Crystal  Symmetry  System  experiment  Method  Remark  Result
Ga2AsSb  P-4m2, no. 115  at 3 gigapascals  -  PBE  -  average DOS within approximately ±0.2 eV of the Fermi level 0.379 states/eV per atom
Ga2In3AlN6  Amm2, no. 38  in the unit cell of Sc2In3AlN6  -  r²SCAN  -  electron effective mass 0.24 mₑ
In2GaBN4  P3m1, no. 156  -  -  PBE0@PBE  -  theoretical direct band gap 1.730 eV
MgZnO2  P-4m2, no. 115  -3% equibiaxial strain in (001), other strain components zero  Mg0.5Zn0.5O (alloy): band gap = 4.5 eV (film)  r²SCAN  -  theoretical band-gap energy 2.7 eV
tetragonal WO3  P4/nmm, no. 129  -3% equibiaxial strain in (001)  -  r²SCAN  -  strain energy per atom 35.55 meV atom⁻¹; average of the two in-plane principal stresses (tension taken as positive) -12.62 GPa
InGaO3  I4/mcm  at 3 GPa  InGaO3 (β-Ga2O3 type, C2/m) at ambient pressure: band gap = 3.3 eV (approximate)  PBEsol  -  theoretical direct band gap 0.514 eV
BiRuO3  P4mm, no. 99  at 20 gigapascals  -  rev-vdW-DF2  -  change in cell volume -10.08 %
B2 CoFe  Pm-3m, no. 221  -  -  PBE  without LO-TO splitting  highest Γ-point phonon frequency 240 1/cm
Mo4S3Se4Te  Cm  -1.6% uniaxial strain along [010]  -  PBE+D3(BJ)  -  cell volume per atom 19 Å³/atom
FeNiB2  Pmc21, no. 26  -0.8% [010] uniaxial strain  -  PBEsol  -  distance from B to its farthest first-shell neighbor 2.155 Å; average transverse strain 0.263 %
SiP2O7  P63/m, no. 176  -  SiP2O7 (cubic, Pa-3): highest zone-centre phonon = 1234 cm⁻¹ (polycrystal, Ag mode, Raman spectroscopy)  SevenNet-0 (machine-learned potential)  without LO-TO splitting  highest Γ-point phonon frequency 1209 1/cm
Pt3PdGeSi3  Pm, no. 6  +2% [100] uniaxial strain  -  LDA  -  average DOS within approximately ±0.2 eV of the Fermi level 0.238 states/eV per atom; strain energy per atom 2.716 meV atom⁻¹; tension-positive uniaxial stress 3.145 GPa
FeB-type TiSi  -  at 5 gigapascals  -  PBEsol  -  average DOS within approximately ±0.2 eV of the Fermi level 0.298 states/eV per atom
CaBrCl  P2/m, no. 10  +1.2% equibiaxial strain in (001)  -  PBEsol  -  distance from Br to its farthest first-shell neighbor 2.886 Å; lattice strain Δd/d_0 of the (001) planes -1.835 %
L12 TiCo3  Pm-3m  at 8 GPa  TiCo3 (Pm-3m) at ambient pressure: volume = 11.80 Å³/atom (diffraction)  PBEsol  -  cell volume per atom 11 Å³/atom
InGaSb2  P3m1, no. 156  -2% equibiaxial strain in (0001)  -  LDA  -  strain energy per atom 8.517 meV atom⁻¹; average of the two in-plane principal stresses (tension taken as positive) -2.312 GPa
Sr2AsNbO6  P4/mmm, no. 123  -  -  PBE  -  average DOS within approximately ±0.2 eV of the Fermi level 0.074 states/eV per atom
K2TaSbO6  P4/mmm, no. 123  +3% [110] uniaxial strain, lateral dimensions fixed  -  r²SCAN  -  theoretical band-gap energy 0.9 eV
MoTe2  -  sheet, +1.2% biaxial strain in its plane  -  LDA  -  theoretical direct band gap 1.130 eV
PbSi4C3Ge2  P3m1, no. 156  -  -  GFN1-xTB (tight binding)  -  cell volume per atom 16 Å³/atom
L10 FePt  P4/mmm  -  -  EAM (force field)  -  E − E(CsCl-type) 1.66 meV atom⁻¹
YAlO3  R-3c  +1% biaxial strain in the (0001) plane  -  PBEsol  -  strain energy per atom 2.869 meV atom⁻¹; average of the two in-plane principal stresses (tension taken as positive) 4.832 GPa
Cd6S5Se  P3m1, no. 156  -  -  r²SCAN  -  cell volume per atom 26 Å³/atom
Pb3Si5C4  P3m1  at 8 GPa  -  PBEsol  -  average DOS within approximately ±0.4 eV of the Fermi level 0.197 states/eV per atom
In4P3As  Cm, no. 8  -  -  HSE06@PBE  -  theoretical band-gap energy 1.1 eV
InP  -  -2% [111] uniaxial strain  unstrained InP (sphalerite, F-43m): band gap = 1.35 eV (at Γ)  WC  -  theoretical band-gap energy 0.5 eV
Si2CGe  P-4m2, no. 115  +1% equibiaxial strain in (001)  -  PBE  -  average DOS within approximately ±0.2 eV of the Fermi level 0.168 states/eV per atom; strain energy per atom 1.404 meV atom⁻¹; average of the two in-plane principal stresses (tension taken as positive) 1.458 GPa
Cd2Zn2S3Se  Pm, no. 6  -  -  Stillinger-Weber (force field)  -  compression modulus 70 GPa
RbKCl2  P4/mmm  -0.8% uniaxial strain along [001]  -  PBE  -  strain energy per atom 0.343 meV atom⁻¹; tension-positive uniaxial stress -0.344 GPa
NaLaZr2O6  Fm-3m, no. 225  -  -  PBE  -  mass density 5.157 g/cm³; mean Zr-site bond distance (CN = 6) 2.069 Å
RbAu  Pm-3m  -  volume = 34.64 Å³/atom (diffraction)  PBEsol  -  cell volume per atom 33 Å³/atom
ZnIn2S4  Fd-3m  on the lattice of NiIn2S4  -  PBEsol  -  compression modulus 102 GPa